Calculated properties

With r2SCAN, we obtain for Pd$_2$Ge (P6$_3$/mmc) (at 6 GPa) a calculated band gap E$_g$ of 0.00 eV.

In the lab, unstrained Na2ZnBr4 (Pnma) shows a volume of 29.81 Å³/atom (diffraction). With r2SCAN, we obtain for Na2ZnBr4 (Pnma) (-0.75% biaxial strain in the (001) plane) an atomic volume of 29.2 Å3/atom.

With PBEsol, we obtain for CoPt$_2$NiAl$_4$ (I4mm) (+1% biaxial strain in the (001) plane) a N(E) within ~0.2 eV of E$_F$ of 0.429 states/eV per atom, a spin polarisation near the Fermi level of 2.90 %, a largest local spin magnetic moment μ$_{spin}$ of 0.638 Bohr magnetons, an E(ε) − E(0) of 0.957 meV/atom and a mean biaxial stress (tension positive) of 1.109 GPa.

With PBE, we obtain for CsLiCrO$_4$ (F$\bar{4}$3m) a lowest zone-center optical phonon frequency (negative if imaginary) of -37.44 1/cm.

With LDA, we obtain for CrVS$_4$ (P$\bar{6}$m2) (-0.75% biaxial strain in the (0001) plane) a magnetization M of 0.00 μ_B/atom.

With PBE, we obtain for Ba$_2$FeNbO$_6$ (Amm2) a ΔE$_f$ of -2.53 eV/atom.

Experiment gives AlGa2N3 (alloy, P63mc) a band gap of 4.09 eV (film, photoluminescence peak). With PBE, we obtain for AlGa$_2$N$_3$ (Cc) (-1.5% uniaxial strain along [100], other dimensions held) a calculated lowest direct bandgap of 2.639 eV.

Calculations on FeGeSi (Cmmm) (-1% biaxial strain in the (001) plane) with PBEsol yield a N(E) within ~0.4 eV of E$_F$ of 0.500 states/eV per atom, a spin polarisation near the Fermi level of -29.42 %, a largest local spin magnetic moment μ$_{spin}$ of 1.051 Bohr magnetons, an E(ε) − E(0) of 3.201 meV/atom and a mean biaxial stress (tension positive) of -3.992 GPa.

Calculations on SrZrO$_3$ (Cmcm) (-1.5% biaxial strain in the (001) plane) with CHGNet 0.3.0 (machine-learned potential) yield an E(ε) − E(0) of 4.639 meV/atom and a mean biaxial stress (tension positive) of -3.440 GPa.

Experimentally, unstrained NiS (NiAs type, P63/mmc) has a density of 5.5 g/cm³. Experimentally, unstrained NiS (α, NiAs type, P63/mmc) has a = 3.439, c = 5.351 Å (298 K). Calculations on alpha-NiS (+1.5% uniaxial strain along [1-100]) with PBE yield a lattice constant a of 3.480 Å, a lattice constant c of 5.181 Å, a mass per unit volume of 5.619 g/cm³, a mean distance to the closest neighbouring atom of 2.368 Å, a shortest center-to-vertex distance in the Ni coordination polyhedron of 2.367 Å and a distance from nickel to the furthest atom in its first coordination sphere of 2.591 Å.

Calculations on TiNiAl2 (I4/mmm) with PBE yield a lattice constant a of 4.319 Å, a lattice constant c of 6.089 Å, a mass per unit volume of 4.693 g/cm³, a mean distance to the closest neighbouring atom of 2.642 Å, a shortest center-to-vertex distance in the Ti coordination polyhedron of 2.642 Å and a distance from titanium to the furthest atom in its first coordination sphere of 2.642 Å.

With MACE-MPA-0 (machine-learned potential), we obtain for ZnSnPAs (I2$_1$2$_1$2$_1$) (remark: without LO-TO splitting) a highest phonon wavenumber at q = 0 (without LO–TO splitting) of 310 1/cm.